Simulation summary

Q: What does DFT (r2SCAN) give for Mg5Ag [Amm2]?
A: The volume per atom is 20.8 Å³/atom.

Q: What does HSEsol give for Cs3BiO3 [P213]?
A: The volume per atom is 27.3 Å³/atom.

Q: What does DFT (r2SCAN) give for CuZnBeSe3 [Cc]?
A: The volume per atom is 19.9 Å³/atom.

Q: What does r2SCAN+rVV10 give for InSiI5 [C2/c]?
A: The volume per atom is 41.9 Å³/atom.

Task: estimate the rev-vdW-DF2 result for NdBiO2Br2 [P4mm].
Answer: volume per atom 20.6 Å³/atom

Task: estimate the DFT (r2SCAN) result for zinc disulfate (ZnS2O7) [P-1].
Answer: volume per atom 13.2 Å³/atom

Q: What does r2SCAN+rVV10 give for K2ZnSnSe4 [I-42m]?
A: The volume per atom is 26.7 Å³/atom.

Q: What does DFT (r2SCAN) give for ZrRh3B [Pm-3m]?
A: The volume per atom is 13.9 Å³/atom.

Q: What does r2SCAN+rVV10 give for AgMnF4 [P21/c]?
A: The volume per atom is 12.9 Å³/atom.

Task: estimate the r2SCANh result for AlWO4 [C2/m].
Answer: volume per atom 11.5 Å³/atom
Experiment gives AlWO4 (C2/m) a volume of 9.78 Å³/atom (diffraction).

Task: estimate the r2SCAN+U result for CrTcF6 [P4/m].
Answer: volume per atom 14.0 Å³/atom

Q: What does DFT (r2SCAN) give for LaAlCO [P4/nmm]?
A: The volume per atom is 15.2 Å³/atom.

Q: What does DFT (r2SCAN) give for BaZn2Sb2 [P-3m1]?
A: The volume per atom is 29.1 Å³/atom.

Task: estimate the r2SCAN+rVV10 result for CuSe6Cl2 [P-1].
Answer: volume per atom 24.9 Å³/atom

Q: What does DFT (r2SCAN) give for RbSrHgBi [F-43m]?
A: The volume per atom is 36.4 Å³/atom.

Task: estimate the DFT (r2SCAN) result for NaBaTaReO6 [F-43m].
Answer: volume per atom 12.8 Å³/atom